Calculated properties

When Au4InSb (R3) is calculated with PET-OMat-S (machine-learned potential) (remark: without LO-TO splitting), the highest Γ-point phonon frequency is 161 cm⁻¹. We ran PBE on C5SiN8 (I-4) and found that its density is 3.150 g/cm^3, its nearest-neighbor distance averaged over all atoms is 1.382 angstrom, its cell length a is 6.220 angstrom, its lattice parameter c is 5.456 angstrom and its average of the 4 shortest interatomic distances from the C site is 1.602 angstrom. When a sheet of MgCdCl4 (+1% uniaxial strain in its plane, at right angles to a shortest lattice vector) is calculated with PBEsol, the valence band maximum below the vacuum level is 7.9 eV. When trigonal MgCd2Se3 (P3m1) (+3% uniaxial strain along [1-100]) is calculated with PBE, the m_h* (harmonic average over directions) is 0.256 mₑ and the uniaxial stress (tension positive) is 1.358 GPa. We ran PBE on orthorhombic silicon carbide (Imm2) and found that its average DOS within approximately ±0.2 eV of the Fermi level is 0.213 states/eV per atom. When orthorhombic TaBiPb2O6 (Amm2) is calculated with r²SCAN, the m_h* (harmonic average over directions) is 0.648 mₑ. When HfSSe (P-3m1) (at 2 GPa) is calculated with B3PW91, the calculated bandgap energy is 1.2 eV. When monoclinic MgH4O2Cl2 (C2/m) (+2.25% shear strain between [001] and [010]) is calculated with PBE, the E_strain is 0.080 meV/atom and the shear stress component is 0.083 GPa. When triclinic Te4Se5 (P1) (P1 order with 22% unlike pairs) is calculated with PBEsol, the relative energy vs. the P1 ordering with 89% heteroatomic pairs is 29.04 meV/atom. When orthorhombic SnGe2SiO8 (Imm2) is calculated with rigid-ion Morse (force field), the mean atomic volume is 10 Å3/atom. When hexagonal PtNi (P-6m2) is calculated with revPBE, the average DOS within approximately ±0.2 eV of the Fermi level is 1.638 states/eV per atom, the ⟨v_F⟩ is 2.510 10⁵ m/s, the near-E_F spin polarization is -74.57 % and the largest local spin magnetic moment μ_spin is 0.840 μB. Experiment gives Ni0.5Pt0.5 (alloy, Fm-3m) an ordered moment of 0.28 μB (for Ni, magnetic diffuse neutron scattering). We ran PBE on Sr2HfTiO6 (Amm2) and found that its m_e* is 2.21 mₑ.